DFT results

- CoNiB (cobalt nickel boride) (space group Ima2): SevenNet-l3i5 (machine-learned potential) average volume per atom 8.7 Å³/atom
- NiSnAs2 (nickel tin arsenide) (space group R3m): DFT-PBE average volume per atom 23.5 Å³/atom
- In2PAs (space group Cm): GFN1-xTB (tight binding) average volume per atom 27.3 Å³/atom
- 4H-SiC: PET-OMAD-S (machine-learned potential) average volume per atom 10.4 Å³/atom [lab value: SiC (27-layer polytype, R3m): volume = 10.34 Å³/atom (diffraction)]
- TiRuO4 (space group Cmmm): DFT-PBEsol (remark: doubtful) average volume per atom 10.4 Å³/atom
- GaTeCl (space group Pnnm): SevenNet-l3i5+D3(BJ) (machine-learned potential) average volume per atom 29.0 Å³/atom [lab value: volume = 28.80 Å³/atom (diffraction)]
- CdCs2S2O6 (space group R-3m): DFT (LDA) average volume per atom 16.7 Å³/atom
- KBr (space group Pm-3m): PET-OMat-S (machine-learned potential) average volume per atom 33.0 Å³/atom [lab value: KBr (Fm-3m): volume = 35.69 Å³/atom (diffraction)]
- Ga3InP2As2 (space group Fmm2): DFT-PBEsol average volume per atom 22.9 Å³/atom
- Sn2SeTe (space group C2/m): PET-OMat-S (machine-learned potential) average volume per atom 30.2 Å³/atom
- zinc-blende GaSb: rev-vdW-DF2 average volume per atom 29.4 Å³/atom
- Li2CO3 (space group C2/m): DFT-r2SCAN average volume per atom 8.8 Å³/atom [lab value: Li2CO3 (C2/c): volume = 9.88 Å³/atom (diffraction)]
- Sn2Si3GeN8 (space group Pm): DFT-r2SCAN average volume per atom 12.5 Å³/atom
- MnCo2 intermetallic (space group P-3m1): MEAM (force field) average volume per atom 11.3 Å³/atom
- cubic PbCsCl3 (space group Pm-3m): PET-OMat-S+D3(BJ) (machine-learned potential) average volume per atom 36.4 Å³/atom [lab value: volume = 35.22 Å³/atom (diffraction)]
- InSc4B2N7 (space group Cm): DFT-PBE average volume per atom 11.8 Å³/atom
- ZnZr2 (space group I4/mmm): DFT-PBE average volume per atom 20.5 Å³/atom
- Re2Ni4GaAl intermetallic (space group C2/m): PET-OMat-S (machine-learned potential) average volume per atom 12.6 Å³/atom
- TiW2NiGe8 (titanium tungsten nickel germanide) (space group Pm): DFT-PBEsol average volume per atom 15.7 Å³/atom
- rock-salt SnSe (space group Fm-3m): DFT-PBE average volume per atom 27.9 Å³/atom [lab value: volume = 27.27 Å³/atom (diffraction)]
- Cd5STe4 (space group Imm2): Stillinger-Weber (force field) average volume per atom 31.9 Å³/atom
- cubic Na3SbS4: DFT-r2SCAN average volume per atom 23.1 Å³/atom [lab value: Na3SbS4 (P-421c): volume = 23.39 Å³/atom (diffraction)]
- Ga2AlN3 (gallium aluminum nitride) (space group Cm): DFT-PBE average volume per atom 11.4 Å³/atom
- NiAu3 intermetallic (space group C2/m): DFT-r2SCAN average volume per atom 15.9 Å³/atom
- SnGe3O8 (space group C2): DFT-PBEsol average volume per atom 15.4 Å³/atom
- AgAlTe2 (silver aluminum telluride) (space group Fdd2): PET-OMat-S (machine-learned potential) average volume per atom 31.5 Å³/atom [lab value: AgAlTe2 (I-42d): volume = 29.31 Å³/atom (diffraction)]
- SnZn2GeN4 (space group Pc): DFT-PBE average volume per atom 13.0 Å³/atom
- MgZn3S2Se2 (space group P3m1): MACE-MPA-0 (machine-learned potential) average volume per atom 22.8 Å³/atom
- Al2Ga2NAs3 (space group C2): GFN1-xTB (tight binding) average volume per atom 19.5 Å³/atom
- ScIn3N4 (scandium indium nitride) (space group P-43m): DFT-PBE average volume per atom 15.7 Å³/atom
- In3AlN4 (indium aluminum nitride) (space group Pm): DFT-PBEsol average volume per atom 14.3 Å³/atom
- RbSbO3 (space group Pm-3m): BLYP average volume per atom 14.5 Å³/atom